Compound; Symmetry; System; Theory; Remark; Cell volume per atom [Å^3/atom]; lab value
CdMgSe2; Pmn21; -; DFT (PBEsol); -; 27.2; -
Hf3N8Si3; C2; at 10 GPa; MACE-MPA-0+D3(BJ) (machine-learned potential); -; 10.9; -
In3GaAlP5; R3m; -; DFT (PBEsol); -; 23.3; -
LiRu3Si2; P6/mmm; -; PET-OMat-S (machine-learned potential); -; 15.7; -
Pb2SnTiO6; P4mm; -; DFT-LDA; -; 12.7; -
F3Mo2P3; Cmmm; at 6 GPa; PET-MAD-S 1.6 (machine-learned potential); -; 19.2; -
O3SnZr; R3m; +1% biaxial strain in the (0001) plane; PET-MAD-S 1.6+D3(BJ) (machine-learned potential); -; 14.6; -
O5Y2Zr; Cmcm; -; MACE-MPA-0 (machine-learned potential); -; 16.1; -
S6TiZr2; P-3m1; -; DFT-LDA; -; 17.2; -
lonsdaleite (C); P63/mmc; -; DFT-LDA; -; 5.5; volume 5.66 Å³/atom (diffraction)
CNNbTi; R3m; -; SevenNet-0 (machine-learned potential); -; 10.6; -
AgCoCu; P3m1; -; DFT (PBEsol); not the ground state; 13.0; -
Cu2GaInO4; P-3m1; -; AM05; -; 12.3; -
Na2SiO3; Cmc21; -1% biaxial strain in the (010) plane; DFT (PBEsol); -; 12.8; unstrained Na2SiO3 (Cmc21): volume 12.58 Å³/atom (diffraction)
STeW; P-6m2; P3m1 order with 30% unlike pairs; SevenNet-l3i5+D3(BJ) (machine-learned potential); -; 20.4; -
AsBGa5Sb5; Pmm2; -; PET-OMat-S (machine-learned potential); -; 26.8; -
Si2Zr; Fddd; -; PET-MAD-S 1.6 (machine-learned potential); -; 16.7; Si2Zr (Cmcm): volume 16.71 Å³/atom (diffraction)
GaN; P63/mmc; -; DFT-LDA; -; 14.6; GaN (P63mc): volume 11.52 Å³/atom (diffraction)
Al2LaO6Y; R32; -; r2SCAN meta-GGA; -; 10.5; -
NbPt2Ti3; Pmc21; -; PET-OMat-S (machine-learned potential); -; 16.6; -
NbO5Ta; Pmn21; +0.5% uniaxial strain along [010]; MACE-MPA-0 (machine-learned potential); -; 14.5; -
NbO2; C2/m; +2.25% biaxial strain in the (001) plane; WC; -; 13.8; unstrained NbO2 (I41/a): volume 11.68 Å³/atom (diffraction)
beta-NaS; -; -; DFT (PBEsol); -; 21.6; NaS (R-3m): volume 26.23 Å³/atom (diffraction)
PdPt3Sn4Ti4; P-43m; -; DFT (PBEsol); -; 19.4; -
Mg4S3Te; P3m1; -; PET-MAD-S 1.6 (machine-learned potential); -; 25.1; -
Al10CoMo; R-3; -0.5% uniaxial strain along [1-100]; MACE-MPA-0 (machine-learned potential); -; 14.7; -
BaO9Sn3Sr2; P4/mmm; +1.6% biaxial strain in the (001) plane; rigid-ion Morse (force field); -; 14.0; -
CoFe2Mn; Pmmm; -; DFT (PBE); doubtful; 11.1; -
CoNiRu2Si8; P2/m; -; DFT (PBEsol); -; 13.7; -
CaClF; P4/nmm; -; optB88-vdW; -; 17.3; volume 17.23 Å³/atom (diffraction)
L12 Ga3Sc; Pm-3m; -; SCAN; -; 16.9; volume 17.17 Å³/atom (diffraction)
GeO4Ti; Cmmm; at 7.5 GPa; DFT (PBEsol); -; 9.6; -